Computed values

We ran DFT-PBEsol on sinoite (disilicon dinitride oxide) (-4.5% biaxial strain in the (010) plane, other dimensions held) and found that its calculated band gap is 5.66 eV.
When MgGeN2 (P3m1) is calculated with GW (G0W0@PBE), the calculated band gap is 1.28 eV. In the lab, MgGeN2 (Pna21) shows a band gap of 4.28 eV (film, optical transmittance).